DFT results

At the r2SCAN level, Nd$_{2}$NCl$_{3}$ (100) [Pbcn, orthorhombic] (Cl termination above Nd, from the bulk band edges) (remark: 4f levels left out) shows an ionization potential (IP) of 6.87 eV. At the HSE06 level, Zn$_{2}$SnSe$_{4}$ (100) [I-42m, tetragonal] (2 Se termination above Zn$_{2}$Sn, from the bulk band edges) shows an ionization potential (IP) of 6.65 eV. According to r2SCAN, ZrSn$_{2}$ (001) [Fddd, orthorhombic] (ZrSn$_{2}$ termination above ZrSn$_{2}$) has a γ$_{surf}$ of 1.31 J m-2. According to r²SCAN+rVV10 with HSE06 band edges, Te vacancy in SbAs3Te6 [P21/m] (site 2e at 0.57 0.25 0.9, in the growth that favours it most) (remark: further charges may be stable) has a formation energy in the +2 charge state with the Fermi level at the valence band maximum of 0.61 eV and a formation energy in the 0 charge state with the Fermi level at the valence band maximum of 1.56 eV. According to r²SCAN with HSE06 band edges, Sn on In's site in bixbyite In2O3 [Ia-3] (site 8a at 0 0 0, in the growth that favours it most) (remark: Its formation energy is below zero at every Fermi level, so either the crystal takes up this defect in bulk, or a competing phase that would limit it isn't listed) has a formation energy in the +1 charge state with the Fermi level at the valence band maximum of -3.06 eV and a formation energy in the 0 charge state with the Fermi level at the valence band maximum of -0.49 eV. At the r²SCAN+rVV10 with HSE06 band edges level, Va$_{Sc}$ in Sc$_{3}$GaTe$_{6}$ [Cmc2$_{1}$, orthorhombic] (8b position, fractional coordinates 0.18, 0.4, 0.11, optimal growth conditions for forming the defect) shows a formation energy in the +1 charge state with the Fermi level at the valence band maximum of 0.72 eV, a formation energy in the 0 charge state with the Fermi level at the valence band maximum of 1.14 eV, a formation energy in the -1 charge state with the Fermi level at the valence band maximum of 1.22 eV, a formation energy in the -2 charge state with the Fermi level at the valence band maximum of 1.83 eV and a formation energy in the -3 charge state with the Fermi level at the valence band maximum of 2.16 eV. According to r2SCAN, SmZn$_{2}$Al$_{2}$ (101) [I4/mmm, tetragonal] (Zn termination above Al) has a γ$_{surf}$ of 1.50 J m-2. At the HSE06 level, Ca$_{4}$MgSe$_{5}$ (10-17) [R-3m, rhombohedral] (half a plane of Se termination above Ca, Se, Ca, Se and Mg, from the bulk band edges) shows an ionization potential (IP) of 5.43 eV. According to r²SCAN with HSE06 band edges, N$_{O}$ in alpha-zinc pyrovanadate (Wyckoff position 8f (0.22, 0.27, 0.36), at the chemical potential limit most favorable to the defect) has a formation energy ΔE$_{f}$ with the Fermi level at the center of the bandgap of 3.44 eV. According to r2SCAN, Sr$_{2}$Ir$_{4}$AlSi$_{3}$ (101) [P-4m2, tetragonal] (half a plane of Sr termination above IrAl) has a workfunction of 2.91 eV. According to HSE06, Be interstitial migration in zinc-blende ZnTe [F-43m, cubic] (2+ charge state) has a 3D migration barrier of 0.82 eV. At the HSE06 level, the (110) surface of EuAl3(BO3)4 [C2] (ending in O over O, B and EuO, from the bulk band edges) shows a conduction band minimum below the vacuum level of 4.96 eV. At the r²SCAN with HSE06 band edges level, CaTiTeO$_{6}$ [P312, trigonal] shows a p-type Fermi-level pinning energy relative to the valence band maximum of 2.06 eV. According to r²SCAN+rVV10, SrCI [C2/m, monoclinic] has an exfoliation energy of 10.6 meV/Å², an exfoliation energy per atom of 33 meV/atom and an IE (monolayer) of 7.10 eV. In experiments on CaSnO3 (Pnma), the ionisation energy is 8.207 eV (film, 17 nm, in situ UPS). At the HSE06 level, the (100) surface of CaSnO3 [Pnma] (ending in 2 O over Ca, from the bulk band edges) shows an ionization potential (IP) of 8.01 eV. At the HSE06 level, the (010) surface of NaAlF$_{4}$ (sodium aluminum tetrafluoride) [Cmcm, orthorhombic] (Na termination above 2 F, from the bulk band edges) shows an ionization potential (IP) of 9.52 eV.